Calculations on ordered PbSnSe0.5S0.5Te (Pm, #6) with DFT-HSE06 (remark: doubtful: the cells may differ in a second way, such as a distortion that only some of them made, so their differences needn't come from the stated change) yield a theoretical band gap of 0.6 eV.

Calculations on CuAu-type IrNb ([100] axis strained uniaxially by -0.5%) with DFT-PBEsol yield a near-Fermi-level density of states (DOS, window half-width ≈ 0.2 eV) of 0.811 states/eV per atom, an average electron speed at the Fermi level of 6.217 10⁵ m/s, a strain energy of 0.586 meV atom⁻¹ and an applied uniaxial stress (σ > 0 for tension) of -1.959 GPa.

Calculations on TlPSSe2 (Immm, #71) with DFT (LDA) (remark: doubtful: it relaxed to a cell whose proportions differ from the given one's by over 8%) yield a cell volume per atom of 24 Å3/atom.

Calculations on AgPd2Mg (P4/mmm, #123) (lattice fixed to that of MgPd2Zn) with DFT-HSE06 yield a theoretical band gap of 0.0 eV.

With r2SCAN+SOC, we obtain for cubic perovskite strontium ferrate(IV) a magnetization M of 0.8 μ_B/atom. When it is measured, the saturation moment per atom is 0.7 μB (in a saturating field, 4 K, pulsed-field magnetization along [111]).

With MACE-MPA-0 (machine-learned potential), we obtain for GaNaH (R-3m, #166) a cell volume per atom of 17 Å3/atom.

With optB88-vdW, we obtain for SiP (silicon phosphide) (P-3m1, #164) ((0001)-plane biaxial strain: +2%) a theoretical lowest direct band-gap energy E_dir of 1.206 eV. Experiment gives unstrained SiP (Cmc21) a band gap of 1.71 eV.

Calculations on K2MgSnS4 (I-42m) with MACE-MPA-0 (machine-learned potential) yield an elastic constant C44 of 9.13 GPa, a νH of 0.268, an isotropic aggregate VP of 4.011 km/s, a polycrystalline transverse sound velocity of 2.258 km/s and a θD from elastic constants of 251.6 K.

Calculations on Sc2SbAsO6 (R3m, #160) ((10-10)-plane biaxial strain: -1.6%) with r2SCAN-L yield a cell volume per atom of 14 Å3/atom.

With evGW0@r2SCAN, we obtain for Ruddlesden-Popper barium orthostannate (I4/mmm, #139) ([100] axis strained uniaxially by +4.5%) a theoretical band gap of 4.6 eV.

With DFT-r2SCAN, we obtain for CsKH4N2 (Pm) (remark: without LO-TO splitting) a highest-frequency Γ mode without LO–TO splitting of 3450 cm^-1.

Calculations on InBiS3 (P21/m, #11) with MACE-MPA-0 (machine-learned potential) yield a cell volume per atom of 26 Å3/atom.

With r2SCAN+SOC, we obtain for Ir3Co2Ti3 (P-62m, #189) ([0001] axis strained uniaxially by -1.2%) a cell volume per atom of 14 Å3/atom.

With DFT-PBEsol, we obtain for CaCu5-type Pt5Sr a near-Fermi-level density of states (DOS, window half-width ≈ 0.2 eV) of 0.595 states/eV per atom.

With DFT-HSE06, we obtain for Li2CsF3 (I4/mmm, #139) a theoretical band gap of 9.3 eV.

With DFT-PBEsol, we obtain for Rb3AuBr2 (I4/mmm) an elastic constant C13 of 3.64 GPa, an elastic constant C33 of 31.48 GPa, an elastic constant C44 of 3.47 GPa, a νH of 0.292, an isotropic aggregate VP of 2.249 km/s and a polycrystalline transverse sound velocity of 1.218 km/s.

Calculations on MoW2Ta (Immm, #71) (at a pressure of 16 GPa) with DFT-HSE06 (remark: without LO-TO splitting) yield a highest-frequency Γ mode without LO–TO splitting of 282 cm^-1.

With LDA (VWN), we obtain for Sn2Ca (Fd-3m, #227) (remark: doubtful) a near-Fermi-level density of states (DOS, window half-width ≈ 0.2 eV) of 0.236 states/eV per atom.

With DFT-r2SCAN, we obtain for Ga6Co3RuFe2 (C2/m, #12) (remark: doubtful) a D_calc of 9.034 g cm⁻³, an avg. NN distance rNN of 2.490 Å, a lattice constant a of 8.117 Å, a cell length b of 6.000 Å, a length of lattice vector c of 6.473 Å and a conventional unit-cell parameter β of 109.6 °.

Calculations on ordered Cs3TeSe0.5S0.5 (P3, #143) with r2SCAN+SOC yield a cell volume per atom of 48 Å3/atom.

Calculations on CuLuSrSe3 (Cmcm, #63) with r2SCAN+SOC yield a cell volume per atom of 24 Å3/atom.

With r2SCAN-L, we obtain for HfZr4WN6 (P3m1) a near-Fermi-level density of states (DOS, window half-width ≈ 0.4 eV) of 0.361 states/eV per atom.

Calculations on CaScCu2Pb2 (P-3m1) with r2SCAN+SOC yield a cell volume per atom of 22 Å3/atom.

Calculations on CsOsF6 (cesium hexafluoroosmate(V)) (R-3m, #166) with DFT (LDA) yield a cell volume per atom of 16 Å3/atom.